* GaAlN$_{2}$ (P4/nmm), at 10 GPa: SCAN0 theoretical smallest direct gap 5.115 eV
* B-Ta$_{2}$O$_{5}$ (C2/c): DFT-LDA theoretical smallest direct gap 3.266 eV; vs measured: Ta2O5 (Amm2): band gap = 4.0 eV (powder, diffuse reflectance)
* Al$_{2}$PSb (Pmc2$_{1}$): r2SCAN0 theoretical smallest direct gap 2.340 eV
* Li$_{2}$GeI$_{4}$ (C2/m): HISS+SOC theoretical smallest direct gap 2.905 eV
* Ge$_{3}$Si$_{2}$ (Imm2): GGA-PBEsol theoretical smallest direct gap 0.283 eV
* Ba$_{3}$HfSn$_{2}$O$_{9}$ (P-3m1): HSE06 hybrid DFT theoretical smallest direct gap 4.615 eV
* AgAlO2 (I-42d): MS2 theoretical smallest direct gap 0.979 eV
* Ba2ZnO3 (Pnma): GW (G₀W₀@r2SCAN) theoretical smallest direct gap 4.135 eV
* K$_{3}$Sc$_{2}$AlSb$_{3}$H$_{3}$ (R3), on the lattice of Rb3Sc2AlSb3H3: r2SCAN+SOC theoretical smallest direct gap 1.721 eV
* Sr$_{3}$Ca$_{3}$GeO$_{8}$ (C2/m), -1.5% biaxial strain in the (001) plane: HSE06 hybrid DFT theoretical smallest direct gap 3.739 eV
* CdSn$_{2}$Se$_{2}$Te (P3m1), +3% biaxial strain in the (0001) plane, other dimensions held: r2SCAN-L theoretical smallest direct gap 0.480 eV
* NaLiIn$_{2}$Te$_{4}$ (I-4): HSE06 hybrid DFT theoretical smallest direct gap 2.172 eV
* LaTaN2O (Ima2): HSE06 hybrid DFT theoretical smallest direct gap 2.228 eV; vs measured: LaTaN2O (alloy, Imma): band gap = 2.0 eV (optical measurement)
* CaZnAsCl (R-3m): HSE06+D3(BJ) theoretical smallest direct gap 1.883 eV, harmonic average of the effective mass of holes over crystal directions 0.328 m_0
* GaSeBr (P2$_{1}$/m), on the lattice of GaSeCl: HSE06+D3 theoretical smallest direct gap 3.192 eV
* CsKRb$_{2}$Mg$_{4}$P$_{4}$ (I4mm), -1% biaxial strain in the (100) plane: PBE0 theoretical smallest direct gap 3.073 eV
* wurtzite InP (P6$_{3}$mc): DSH theoretical smallest direct gap 1.423 eV; vs measured: InP (P63mc): band gap = 1.42 eV (nanostructure, 300 K, photoluminescence)
* Ag$_{2}$UO$_{4}$ (I4/mmm): HSE06 hybrid DFT theoretical smallest direct gap 2.952 eV, harmonic average of the effective mass of holes over crystal directions 1.175 m_0, G$_{VRH}$ 26.91 GPa, Young's modulus (Voigt–Reuss–Hill average) 73.83 GPa, second-order elastic constant C$_{11}$ 161.2 GPa, second-order elastic constant C$_{12}$ 69.66 GPa
* AgRhO$_{2}$ (P6$_{3}$/mmc): DFT-LDA theoretical smallest direct gap 0.616 eV
* PbSnO$_{3}$ (R-3), at 6 GPa: HSEsol theoretical smallest direct gap 3.869 eV; vs measured: PbSnO3 (Fd-3m) at ambient pressure: band gap = 2.8 eV (powder, UV-vis diffuse reflectance)
* Mg$_{2}$HfO$_{4}$ (C2/m), -1.5% biaxial strain in the (100) plane: r2SCAN50 theoretical smallest direct gap 8.857 eV
* ScInS2 (P63/mmc): mBEEF theoretical smallest direct gap 1.877 eV
* cubic perovskite SrHfO$_{3}$, at 10 GPa: HSE06 hybrid DFT theoretical smallest direct gap 5.715 eV; vs measured: SrHfO3 (Pnma): band gap = 6.1 eV (film, spectroscopic ellipsometry)
* Li2Be2PAs (P-6m2): GGA-PBEsol theoretical smallest direct gap 1.664 eV